| compound | space group | case | method | remark | V/N [A^3/atom] | observed |
|---|---|---|---|---|---|---|
| chalcopyrite CuBSe2 | I-42d | +3% uniaxial strain along [110] | PET-MAD-S 1.6 (machine-learned potential) | - | 17.1 | - |
| InSiS3 | C2/m | - | rVV10 | - | 22.9 | - |
| potassium diiodoaurate | C2/m | - | GGA-PBEsol | - | 54.3 | - |
| B2NP | P-4m2 | at 8 GPa | TPSSh | - | 8.4 | - |
| TaAlAg4 | F-43m | - | HSE | - | 17.9 | - |
| In3AlAs2Sb2 | Pmm2 | +1% uniaxial deformation along [010] | GGA-PBEsol | - | 30.0 | - |
| CaAl2S4 | I422 | - | GGA-PBEsol | - | 21.1 | - |
| YScZr | I4mm | - | SevenNet-l3i5 (machine-learned potential) | - | 26.4 | - |
| Nb3V2Cr | Cmmm | under biaxial strain of +2.4% in the (001) plane | HSE | - | 15.6 | - |
| In3GaAlAs5 | Imm2 | - | r²SCAN | - | 26.1 | - |
| K2Ba2BiSb | P-4m2 | 2/2 superlattice | GGA-PBEsol | - | 45.9 | - |
| calcium molybdate | P2/c | - | GGA-PBEsol | doubtful: it relaxed to a cell whose proportions differ from the given one's by over 8% | 12.6 | CaMoO4 (I41/a): volume = 12.98 Å³/atom (diffraction) |
| double perovskite MgLa2GeO6 | - | +1% uniaxial deformation along [11-20] | GGA-PBEsol | - | 11.7 | - |
| LuWF6 | Fm-3m | - | OFR2 | - | 18.0 | - |
| Ta2NbCN2 | Pm | - | GGA-PBEsol | - | 11.5 | - |
| WZrC2 | R-3m | - | DFT-LDA | - | 11.1 | - |